{"formula": "Be4SeS3", "sg": "P-43m", "case": "P on S's site", "xc": "the study of a defect in HSE06 (with r²SCAN+rVV10's lattice and size correction)", "donor ionisation energy EC − ED calculated with HSE06 [eV]": 3.35, "HSE06 defect acceptor level above the VBM [eV]": 1.21, "deepest defect energy level above the VBM or below the CBM, whichever is closer (DFT-HSE06) [eV]": 1.21}
{"formula": "Fe(NO3)2", "sg": "P21/c", "xc": "r²SCAN+U+rVV10", "formation enthalpy [eV per atom]": -0.66}
{"formula": "CuMgHgInS4", "sg": "I-4", "xc": "HSE06", "calculated smallest direct band-gap energy Eg,dir [eV]": 1.61, "calculated band-gap energy (incl. SOC) [eV]": 1.60, "calculated density [g cm⁻³]": 4.83, "E_hull (compound itself excluded from the hull) [meV atom⁻¹]": 11}
{"formula": "Al3HS4", "sg": "C2", "xc": "r2SCAN", "bulk modulus B [GPa]": 33}
{"formula": "W2O5(SO4)", "sg": "P21/c", "xc": "HSE06+D3", "formation enthalpy [eV per atom]": -1.74}
{"formula": "Cu3Ge2Ta2O12", "sg": "Pn-3", "xc": "r²SCAN+U", "remark": "the magnetic order is undecided", "magnetic moment per atom [Bohr magnetons per atom]": 0.00}
{"formula": "InTi4N3", "sg": "P63/mmc", "xc": "r2SCAN", "magnetic moment per atom [Bohr magnetons per atom]": 0.00}
{"formula": "Li3YSb2", "sg": "P-3m1", "xc": "r²SCAN+rVV10", "magnetic moment per atom [Bohr magnetons per atom]": 0.00}
{"formula": "Ni4As3P2", "sg": "P-6m2", "case": "(0001) surface", "xc": "r2SCAN", "remark": "on (0001), nearest to P", "r2SCAN activation energy for dissociation of adsorbed H2S [eV]": 0.05, "TS energy for H2S bond scission calculated with the r2SCAN meta-GGA [eV]": -0.08}
{"formula": "Y4RhSe3(001) surface", "sg": "I4/mmm", "xc": "r2SCAN", "surface energy σ [J/m²]": 0.70}
{"formula": "NiAs-type MgTe", "sg": "P63/mmc", "xc": "r²SCAN+rVV10", "⟨γ⟩_Wulff [J/m²]": 0.56, "Wulff area ratio A_{hkl}/A_total for the dominant form [%]": 39, "flatness of the Wulff polyhedron": 1.08, "elongation of the crystal's equilibrium form": 1, "equilibrium crystal shape (ECS) sphericity Ψ": 0.96, "formation energy of a 5 nm nanoparticle [eV per atom]": -0.893}
{"formula": "Cu2MgSiTe4", "sg": "I-42m", "case": "carriers: holes", "xc": "HSE06", "hole mass mh along the lowest-mass direction with the HSE06 hybrid functional [mₑ]": 0.41, "largest principal hole effective mass (HSE06) [mₑ]": 0.47, "assured hole density-of-states effective mass (HSE06) [mₑ]": 0.59, "hole Fermi surface complexity factor (HSE06)": 1.5, "assured hole complexity factor calculated with the HSE06 hybrid functional": 1.5, "smallest HSE06-calculated vertical energy distance from the hole band to the next band near the VB edge [eV]": 0.02}
{"formula": "BeZr6Cl12", "sg": "R-3", "case": "neutral Cl vacancy", "xc": "r²SCAN+rVV10", "M_tot(with vacancy) − M_tot(pristine) [Bohr magnetons]": 1}
{"formula": "Al3CrO6", "sg": "R3", "xc": "r²SCAN+U", "calculated density [g cm⁻³]": 4.31, "E_hull (compound itself excluded from the hull) [meV atom⁻¹]": 16}
{"formula": "Sr2ZnO3", "sg": "Immm", "xc": "r2SCAN", "modulus of rigidity [GPa]": 52, "Young's modulus of elasticity [GPa]": 133}
{"formula": "Ga8Ti8O27S", "sg": "P1", "xc": "HSE06", "formation enthalpy [eV per atom]": -2.50}
{"formula": "NiPtBe2", "sg": "Fm-3m", "xc": "r2SCAN", "modulus of rigidity [GPa]": 69, "Young's modulus of elasticity [GPa]": 187}
{"formula": "Rb3SbTe4", "sg": "Pnma", "xc": "r²SCAN+rVV10", "calculated E_gap [eV]": 0.96}
{"formula": "Y2CuPO2", "sg": "P63/mmc", "xc": "r2SCAN", "magnetic moment per atom [Bohr magnetons per atom]": 0.00}
{"formula": "WS2(0001) surface", "sg": "P63/mmc", "xc": "r²SCAN+rVV10", "ionization potential [eV]": 5.53, "measured": "WS2 (R3m): ionisation energy 5.74 eV (film, 1 layer)"}
{"formula": "orthorhombic ZnSiN2", "sg": "Pna21", "case": "start: r²SCAN", "xc": "GW (G₀W₀@r²SCAN)", "calculated E_gap [eV]": 5.28}
{"formula": "β-Y2Si2O7", "xc": "r2SCAN", "calculated density [g cm⁻³]": 4.01, "E_hull (compound itself excluded from the hull) [meV atom⁻¹]": -23, "crystal binding energy relative to isolated atoms [eV per atom]": 6.91, "measured": "density 4.02 g/cm³ (β, theoretical (X-ray) density)"}
{"formula": "CsSc4Zr3N8", "sg": "R-3m", "xc": "r2SCAN", "calculated density [g cm⁻³]": 5.57, "E_hull (compound itself excluded from the hull) [meV atom⁻¹]": 27, "crystal binding energy relative to isolated atoms [eV per atom]": 6.38, "DOS at EF [per eV per atom]": 0.08}
{"formula": "Sr8Fe7WO24", "sg": "Pm-3m", "xc": "r²SCAN+U", "remark": "the crystal is unstable", "O2 release energy [eV per molecule]": 0.81}
{"formula": "Na5WSbSe2S6", "sg": "Pm", "xc": "r2SCAN", "average volume per atom [Å³ per atom]": 25.8}
{"formula": "MnFe2VSb(PO4)6", "sg": "R3", "xc": "r²SCAN+U", "magnetic moment per atom [Bohr magnetons per atom]": 0.14}
{"formula": "Ba4ZnO(100) surface", "sg": "Cmcm", "xc": "RPBE", "N adsorption energy (RPBE) [eV]": -1.01}
{"formula": "Ga2AlSe2S2", "sg": "P-3m1", "xc": "HSE06", "calculated E_gap [eV]": 2.36}
{"formula": "AlTi3N2 MAX phase", "xc": "r2SCAN", "average volume per atom [Å³ per atom]": 11.8}
{"formula": "Sc5Ta2C6F2", "sg": "R-3m", "xc": "r2SCAN", "modulus of rigidity [GPa]": 83, "Young's modulus of elasticity [GPa]": 198}
{"formula": "V2In2N", "sg": "R-3m", "xc": "r2SCAN", "average volume per atom [Å³ per atom]": 16.0}
{"formula": "Ca4Ta2O9", "sg": "P-3c1", "case": "neutral tantalum vacancy defect (Vac_Ta), Ta-rich limit", "xc": "r2SCAN", "defect formation energy [eV]": 16.13}